Calculated properties

At the r2SCAN level, Tl4MnSnF12 (No. 166) shows a lattice parameter along the a axis of 6.050 Å, a lattice constant c of 29.58 Å, a D_calc of 6.475 g/cm3, a nearest-neighbor distance averaged over all atoms of 2.141 Å, a minimum first-shell coordination distance d_min of Tl of 2.982 Å and a longest Tl bond length in the first coordination shell of 3.088 Å. According to PBEsol, Rh3Co4Ni (No. 6) has a lattice parameter along the a axis of 5.128 Å, a lattice constant b of 2.582 Å, a lattice constant c of 7.095 Å, a D_calc of 10.66 g/cm3, a nearest-neighbor distance averaged over all atoms of 2.458 Å and a conventional-cell β of 90.08 °. According to r2SCAN, Ti2Co3NiSiGe3 (No. 1) (uniaxial strain ∥ [100]: -2%) has a lattice parameter along the a axis of 5.076 Å, a lattice constant b of 5.192 Å, a lattice constant c of 5.646 Å, a D_calc of 7.211 g/cm3, a nearest-neighbor distance averaged over all atoms of 2.333 Å and a minimum first-shell coordination distance d_min of Ti of 2.753 Å. At the r2SCAN level, Au3AgIn3Sb2 (F222) shows a lattice parameter along the a axis of 6.638 Å, a lattice constant b of 6.642 Å, a lattice constant c of 19.63 Å, a D_calc of 9.873 g/cm3 and a nearest-neighbor distance averaged over all atoms of 2.816 Å. According to r2SCAN, In2Ga2BAs5 (No. 160) ((0001) biaxial strain, ε = -3%) has a lattice parameter along the a axis of 3.901 Å, a lattice constant c of 50.53 Å, a D_calc of 5.643 g/cm3, a nearest-neighbor distance averaged over all atoms of 2.360 Å, a minimum first-shell coordination distance d_min of As of 2.055 Å and a longest As bond length in the first coordination shell of 2.629 Å. At the r2SCAN level, TiWNiAl5 (No. 3) (uniaxial strain ∥ [010]: +3%) shows a lattice parameter along the a axis of 4.828 Å, a lattice constant b of 5.460 Å, a lattice constant c of 4.948 Å, a D_calc of 5.961 g/cm3, a nearest-neighbor distance averaged over all atoms of 2.639 Å and a minimum first-shell coordination distance d_min of Ni of 2.638 Å. When Ar (fcc, Fm-3m) at ambient pressure is measured, the density is 1.771 g/cm³ (0 K). At the HSE06+D3 level, Ar (No. 229) (at a pressure of 2 GPa) shows a lattice parameter along the a axis of 3.969 Å, a D_calc of 2.122 g/cm3, a nearest-neighbor distance averaged over all atoms of 3.437 Å and a minimum Ar–neighbor distance d_min of 3.437 Å. At the r2SCAN level, Na2IrF6 (No. 162) shows a lattice parameter along the a axis of 5.444 Å, a lattice constant c of 4.626 Å, a D_calc of 4.925 g/cm3, a nearest-neighbor distance averaged over all atoms of 2.021 Å, a minimum first-shell coordination distance d_min of F of 1.948 Å and a longest F bond length in the first coordination shell of 1.948 Å. According to HSE06, Cd3Zn4SSe6 (No. 8) has a lattice parameter along the a axis of 13.74 Å, a lattice constant b of 4.113 Å, a lattice constant c of 12.43 Å, a D_calc of 5.247 g/cm3, a nearest-neighbor distance averaged over all atoms of 2.485 Å and a conventional-cell β of 95.73 °. At the PBEsol level, FeCo2PtN (No. 123) ((001) biaxial strain, ε = +1%) shows a lattice parameter along the a axis of 3.776 Å, a lattice constant c of 3.792 Å, a D_calc of 11.76 g/cm3, a nearest-neighbor distance averaged over all atoms of 2.046 Å, a minimum first-shell coordination distance d_min of Fe of 1.896 Å and a longest Fe bond length in the first coordination shell of 1.896 Å. At the r2SCAN level, RuCuZn2 (No. 225) shows a lattice parameter along the a axis of 5.917 Å, a D_calc of 9.470 g/cm3 and a nearest-neighbor distance averaged over all atoms of 2.562 Å. According to r2SCAN, HfTi2O6 (No. 12) has a lattice parameter along the a axis of 9.834 Å, a lattice constant b of 3.624 Å, a lattice constant c of 6.612 Å, a D_calc of 5.961 g/cm3, a nearest-neighbor distance averaged over all atoms of 1.892 Å and a conventional-cell β of 118.9 °. According to r2SCAN, Ta7NbAu4 (No. 107) has a lattice parameter along the a axis of 4.754 Å, a lattice constant c of 18.78 Å, a D_calc of 16.80 g/cm3 and a nearest-neighbor distance averaged over all atoms of 2.825 Å. In the lab, Co3N (hexagonal close-packed) shows a density of 7.92 g/cm³. According to r2SCAN, Co3N (No. 182) (treated as non-magnetic) has a lattice parameter along the a axis of 4.460 Å, a lattice constant c of 4.282 Å, a D_calc of 8.589 g/cm3 and a nearest-neighbor distance averaged over all atoms of 1.854 Å. According to HSE06, CaTiGe2O7 (No. 5) ((001) biaxial strain, ε = -0.5%) has a lattice parameter along the a axis of 6.830 Å, a lattice constant b of 8.421 Å, a lattice constant c of 4.798 Å, a D_calc of 4.226 g/cm3, a nearest-neighbor distance averaged over all atoms of 1.800 Å and a minimum first-shell coordination distance d_min of O of 1.719 Å. Measurements on TiO2 (Pbca) find a = 5.138 Å (single crystal, 298 K, single-crystal X-ray diffraction, on the paper's own axes) and a density of 4.14 g/cm³ (brookite). At the r2SCAN level, brookite TiO2 shows a lattice parameter along the a axis of 5.149 Å, a lattice constant b of 9.195 Å, a lattice constant c of 5.459 Å, a D_calc of 4.104 g/cm3, a nearest-neighbor distance averaged over all atoms of 1.889 Å and a minimum first-shell coordination distance d_min of Ti of 1.871 Å. Experiment gives unstrained Zr5Te4 (I4/m) a = 10.766, c = 3.842 Å (293 K, diffraction). At the r2SCAN level, Zr5Te4 (No. 87) ((001) biaxial strain, ε = -1.5%) shows a lattice parameter along the a axis of 10.70 Å, a lattice constant c of 3.926 Å, a D_calc of 7.146 g/cm3, a nearest-neighbor distance averaged over all atoms of 2.937 Å, a minimum first-shell coordination distance d_min of Zr of 2.921 Å and a longest Zr bond length in the first coordination shell of 3.158 Å. As measured, TiSe2 (hexagonal, P-3m1) at ambient pressure has a density of 5.26 g/cm³. According to r2SCAN+D3(BJ), TiSe2 (No. 186) (at a pressure of 1 GPa) has a lattice parameter along the a axis of 3.519 Å, a lattice constant c of 12.07 Å, a D_calc of 5.278 g/cm3, a nearest-neighbor distance averaged over all atoms of 2.539 Å, a minimum first-shell coordination distance d_min of Se of 2.537 Å and a longest Se bond length in the first coordination shell of 2.544 Å. As measured, AgAlS2 (chalcopyrite, I-42d) has a density of 3.94 g/cm³. According to HSE06, AgAlS2 (No. 33) has a lattice parameter along the a axis of 6.627 Å, a lattice constant b of 8.033 Å, a lattice constant c of 6.459 Å, a D_calc of 3.844 g/cm3 and a nearest-neighbor distance averaged over all atoms of 2.329 Å. At the HSE06 level, Ba2LaRuO6 (No. 148) (uniaxial strain ∥ [0001]: +1%) shows a lattice parameter along the a axis of 6.040 Å, a lattice constant c of 14.78 Å, a D_calc of 6.513 g/cm3, a nearest-neighbor distance averaged over all atoms of 2.154 Å, a minimum first-shell coordination distance d_min of Ru of 1.951 Å and a longest Ru bond length in the first coordination shell of 1.951 Å. According to HSE06, AgAuZnSiTe4 (No. 82) has a lattice parameter along the a axis of 6.115 Å, a lattice constant c of 12.73 Å, a D_calc of 6.337 g/cm3 and a nearest-neighbor distance averaged over all atoms of 2.616 Å. When RbAgF3 (I4/mcm) is measured, a = 6.335, c = 8.44 Å (tetragonal distorted perovskite). According to PBEsol, RbAgF3 (I4/mcm) has a lattice parameter along the a axis of 6.134 Å, a lattice constant c of 8.657 Å, a D_calc of 5.104 g/cm3 and a nearest-neighbor distance averaged over all atoms of 2.326 Å. According to r2SCAN, Ta6FeAlGa (No. 174) (uniaxial strain ∥ [0001]: +0.5%) has a lattice parameter along the a axis of 7.240 Å, a lattice constant c of 3.285 Å, a D_calc of 13.79 g/cm3, a nearest-neighbor distance averaged over all atoms of 2.613 Å, a minimum first-shell coordination distance d_min of Fe of 2.458 Å and a longest Fe bond length in the first coordination shell of 2.458 Å. According to r2SCAN, In3Al2N5 (C2/m) has a lattice parameter along the a axis of 10.48 Å, a lattice constant b of 3.106 Å, a lattice constant c of 7.713 Å, a D_calc of 7.089 g/cm3, a nearest-neighbor distance averaged over all atoms of 2.135 Å and a conventional-cell β of 119.1 °. At the r2SCAN+D3(BJ) level, HfSn4Se10 (No. 164) shows a lattice parameter along the a axis of 3.809 Å, a lattice constant c of 31.14 Å, a D_calc of 6.126 g/cm3, a nearest-neighbor distance averaged over all atoms of 2.701 Å, a minimum first-shell coordination distance d_min of Hf of 2.677 Å and a longest Hf bond length in the first coordination shell of 2.677 Å. When ZnV2O6 (monoclinic ambient phase, C2/m) is measured, a = 9.265, b = 3.524, c = 6.589 Å (300 K, powder XRD, on the paper's own axes). When unstrained ZnV2O6 (C2) is measured, the density is 4350 kg/m³. At the r2SCAN level, brannerite-type ZnV2O6 (No. 12) (uniaxial strain ∥ [001]: -2%) shows a lattice parameter along the a axis of 9.265 Å, a lattice constant b of 3.525 Å, a lattice constant c of 6.441 Å, a D_calc of 4.494 g/cm3, a nearest-neighbor distance averaged over all atoms of 1.745 Å and a minimum first-shell coordination distance d_min of O of 1.668 Å. According to PBEsol, CrRh3 (No. 221) has a lattice parameter along the a axis of 3.739 Å, a D_calc of 11.46 g/cm3, a nearest-neighbor distance averaged over all atoms of 2.644 Å, a minimum first-shell coordination distance d_min of Rh of 2.644 Å and a longest Rh bond length in the first coordination shell of 2.644 Å. At the r2SCAN level, La2Ir5PtCd (Cm) (at 5 GPa) shows a lattice parameter along the a axis of 9.699 Å, a lattice constant b of 5.577 Å, a lattice constant c of 6.290 Å, a D_calc of 15.10 g/cm3, a nearest-neighbor distance averaged over all atoms of 2.686 Å and a minimum first-shell coordination distance d_min of La of 2.976 Å. At the r2SCAN level, PbNb6O16 (No. 38) shows a lattice parameter along the a axis of 3.861 Å, a lattice constant b of 10.39 Å, a lattice constant c of 14.90 Å, a D_calc of 5.669 g/cm3 and a nearest-neighbor distance averaged over all atoms of 1.964 Å. At the r2SCAN level, CuHg2GaSe4 (No. 5) shows a lattice parameter along the a axis of 8.392 Å, a lattice constant b of 11.56 Å, a lattice constant c of 5.935 Å, a D_calc of 6.935 g/cm3 and a nearest-neighbor distance averaged over all atoms of 2.480 Å. According to HSE06, Ca3ScNSb2 (No. 71) (uniaxial strain ∥ [010]: -0.5%) has a lattice parameter along the a axis of 4.502 Å, a lattice constant b of 4.694 Å, a lattice constant c of 16.03 Å, a D_calc of 4.145 g/cm3, a nearest-neighbor distance averaged over all atoms of 2.614 Å and a minimum first-shell coordination distance d_min of Ca of 2.347 Å. At the r2SCAN level, Nb5Ni (No. 65) (uniaxial strain ∥ [001]: +1%) shows a lattice parameter along the a axis of 4.556 Å, a lattice constant b of 13.26 Å, a lattice constant c of 3.332 Å, a D_calc of 8.632 g/cm3, a nearest-neighbor distance averaged over all atoms of 2.724 Å and a minimum first-shell coordination distance d_min of Nb of 2.723 Å.